Computed values

According to GGA-PBEsol, Cu2YGaSe4 in I-42m (on the lattice of Cu2InGaSe4) (remark: without LO-TO splitting) has a highest Γ-point phonon frequency of 260 1/cm.
According to GGA-PBEsol, CaO2 (calcium oxide) in Pna2_1, orthorhombic (-3% biaxial strain in the (001) plane) (remark: without LO-TO splitting) has a highest Γ-point phonon frequency of 886 1/cm.
At the GGA-PBEsol level, InCaSeS in R3m, rhombohedral shows an elastic-constant Debye temperature TD of 274.9 K.
According to PBEsol on HSE06 bands+SOC, BaTe (barium telluride) in Pm-3m, cubic (-1% biaxial strain in the (001) plane) has a directionally averaged electron mobility at 300 K of 58.33 cm²/(V s), an electron mobility (strain-plane average, 300 K) of 52.27 cm²/(V s), an electron mobility μe normal to the strain plane at 300 K of 70.44 cm²/(V s), a Tr(μh)/3 at T = 300 K of 61.50 cm²/(V s), a mean μp within the strained plane at T = 300 K of 74.05 cm²/(V s) and a mobility of holes along the normal to the strained plane at T = 300 K of 36.40 cm²/(V s).
At the PET-OMAD-S (machine-learned potential) level, Cu3Au-type SnNi3 (+1.6% uniaxial strain along [001], other dimensions held) shows a softest optical mode frequency at q = 0 (negative if unstable) of 141.4 1/cm.
At the r2SCAN meta-GGA level, TiCu2Sn intermetallic in P4/mmm, tetragonal shows a density of 7.963 g cm⁻³, a mean nearest-neighbor separation of 2.787 Å, a cell length a of 3.942 Å, a lattice parameter c of 3.940 Å and an average of the 12 shortest interatomic distances from the Sn site of 2.787 Å.
According to PET-OMat-S (machine-learned potential), Sc2ZrN2 (scandium zirconium nitride) in Immm, orthorhombic has a formation enthalpy of -1.55 eV/atom.
According to Hartree-Fock, MgCdHg2Se4 (magnesium cadmium mercury selenide) in P3m1, trigonal has a calculated min. direct gap of 6.656 eV.
At the GGA-PBEsol level, TaRu3In2 in P4/mmm (remark: without LO-TO splitting) shows a highest Γ-point phonon frequency of 241 1/cm.
At the HISS level, Mg2AgGaSe4 (magnesium silver gallium selenide) in I-42m, tetragonal (+1.12% shear strain between [100] and [001]) shows a calculated min. direct gap of 2.926 eV.
At the HSE06 hybrid DFT level, Ti5Si (titanium silicide) in R32, rhombohedral shows a calculated Eg of 0.00 eV.
At the HISS+SOC level, Ag2La2Mg2Si3Ge in C2, monoclinic shows an average volume per atom of 20.6 Å3/atom.
At the GGA-PBEsol level, CaIrSi3 in I4mm shows a density of 6.150 g cm⁻³, a mean nearest-neighbor separation of 2.494 Å, a cell length a of 4.168 Å, a lattice parameter c of 9.841 Å and an average of the 17 shortest interatomic distances from the Ca site of 3.219 Å. Experimentally, it has a = 4.196 Å (298 K, powder X-ray diffraction).
According to GGA-PBEsol, VZnAl2 intermetallic in I-4m2, tetragonal has an elastic-constant Debye temperature TD of 561.3 K.
At the r2SCAN meta-GGA level, Mo2Fe in P-3m1 (at 2.5 GPa) shows a N(E) within ~0.2 eV of EF of 0.668 states/eV per atom, a degree of spin polarisation around EF of 15.46 % and a maximum atom-resolved spin moment of 2.651 Bohr magnetons.
At the GGA-PBEsol level, TiWVC3 (titanium tungsten vanadium carbide) in P3m1, trigonal shows a single-crystal elastic constant C33 of 549.9 GPa, a single-crystal elastic constant C44 of 238.7 GPa, a polycrystalline Poisson's ratio ν (Hill average) of 0.232, a longitudinal sound speed in the polycrystalline material of 8.141 km s⁻¹, a shear sound speed (polycrystalline) of 4.809 km s⁻¹ and an elastic-constant Debye temperature TD of 746.1 K.